Cu3AgCl4 [P-43m]; PET-OMAD-S (machine-learned potential); formation energy -0.4 eV atom⁻¹
Pt3In2 [#194]; PBE (remark: doubtful: it includes the strain energy of another functional's geometry); formation energy -0.4 eV atom⁻¹
GaScIn2N4 [#1]; PET-MAD-S 1.6+D3(BJ) (machine-learned potential); formation energy -0.7 eV atom⁻¹
Ba3Si4 [#136]; revPBE (remark: doubtful: it includes the strain energy of another functional's geometry); formation energy -0.4 eV atom⁻¹ [experiment: formation enthalpy -354.9 kJ/mol (powder, Knudsen effusion vapour pressures)]
B2NP [#160]; PBEsol; formation energy -0.4 eV atom⁻¹
MoAlB MAB phase [#63]; WC (remark: doubtful: it includes the strain energy of another functional's geometry); formation energy -0.5 eV atom⁻¹ [experiment: formation enthalpy -132 kJ/mol (layered orthorhombic MoAlB, ceramic, 298 K, thermal analysis and calorimetry with literature data for MoB and Al)]
In2HfSiO7 [#8]; SevenNet-l3i5+D3(BJ) (machine-learned potential); formation energy -2.4 eV atom⁻¹
B12P6As3Bi2Sb [Pm]; r²SCAN; formation energy 0.0 eV atom⁻¹
MoSeTe [#11]; r2SCAN+D3(BJ) (remark: doubtful: it includes the strain energy of another functional's geometry); formation energy -0.5 eV atom⁻¹
Si3Ge2C7 [#8]; PET-MAD-S 1.6 (machine-learned potential); formation energy 0.6 eV atom⁻¹
L12 PdPt3; PW91 (remark: doubtful: it includes the strain energy of another functional's geometry); formation energy 0.0 eV atom⁻¹
MoWSi4 [#65]; MACE-MPA-0 (machine-learned potential); formation energy -0.4 eV atom⁻¹
ScGe2SbSe5 [#156]; LDA (remark: doubtful: it includes the strain energy of another functional's geometry); formation energy -0.6 eV atom⁻¹
In8AlGaSb10 [#8]; r2SCAN+D4 (remark: doubtful: it includes the strain energy of another functional's geometry); formation energy -0.2 eV atom⁻¹
KAlGeO4 [#159]; PBEsol+D3(BJ) (remark: doubtful: it includes the strain energy of another functional's geometry); formation energy -2.3 eV atom⁻¹
Ti6BGa2 [#189]; PET-OMAD-S (machine-learned potential); formation energy -0.5 eV atom⁻¹